Calculated properties

r²SCANh predicts that SrIn2As2 (P6_3/mmc, no. 194) has an atomic volume of 28.3 Å³/atom. SCAN predicts that C15 ZrCr2 (Fd-3m) has an atomic volume of 16.4 Å³/atom. Measurements on it find a volume of 15.65 Å³/atom (diffraction).